cobaltic chloride (CoCl3) (P-31m) was studied in LDA, where its volume per atom equals 19.1 Å³/atom.

Within PET-OMat-S (machine-learned potential), Ge1 Li1 P1 (R3m) is found to have a polycrystalline shear modulus in the Voigt-Reuss-Hill approximation of 33.57 GPa, an E_VRH of 76.20 GPa, an elastic stiffness coefficient c11 of 112.6 GPa, an elastic stiffness coefficient c12 of 18.52 GPa, an elastic stiffness coefficient c13 of 6.19 GPa and an elastic stiffness coefficient c33 of 51.64 GPa.

H4CuO2Cl2 (Pmna) (at 5 GPa) was studied in rev-vdW-DF2 (remark: doubtful), where its harmonic mean of the directional hole effective masses equals 1.687 m_e.

Al1 La1 O5 Ti1 (C2/c) (ε_biax = +1.5% in the (001) plane) was studied in r²SCAN, where its volume per atom equals 12.8 Å³/atom.

Ag2 Rb1 Se2 Tl1 (P-3m1) was studied in PET-OMat-S (machine-learned potential) (remark: without LO-TO splitting), where its ω_max(Γ) equals 140 cm^-1.

Within rev-vdW-DF2, Mo2 Se8 Sn1 Zr1 (P2/m) is found to have a volume per atom of 22.9 Å³/atom.

Within r²SCAN, minium (lead tetroxide) (-1.2% uniaxial deformation along [110]) is found to have a volume per atom of 18.7 Å³/atom. As measured, unstrained Pb3O4 (P42/mbc) has a volume of 18.20 Å³/atom (293 K, diffraction).

Within BLYP, Fe1 Ni4 Pd2 Pt1 (Pmmm) (fixed FeCo2PtNi4 cell) is found to have a density of electronic states g(E) within roughly 0.2 eV on either side of the Fermi level of 1.097 states/eV per atom, a spin polarisation near the Fermi level of -52.52 % and a maximum atom-resolved spin moment of 2.893 μB.

Within GFN1-xTB (tight binding), Si7C (Pm) (+1% biaxial strain in the (100) plane) is found to have a strain energy E_s of 2.184 meV atom⁻¹ and a mean in-plane stress (negative in compression) of 1.812 GPa.

Pb2Mg2SSe3 (P3m1) was studied in PBEsol, where its m_e* equals 0.42 m_e.

Al1 P1 Se1 (P2_1/m) was studied in RS-DDH, where its calculated bandgap energy equals 1.69 eV.

Within HSE06+D3(BJ), C34H20F4O2 (P-1) (remark: doubtful) is found to have a m_e* of 4.09 m_e.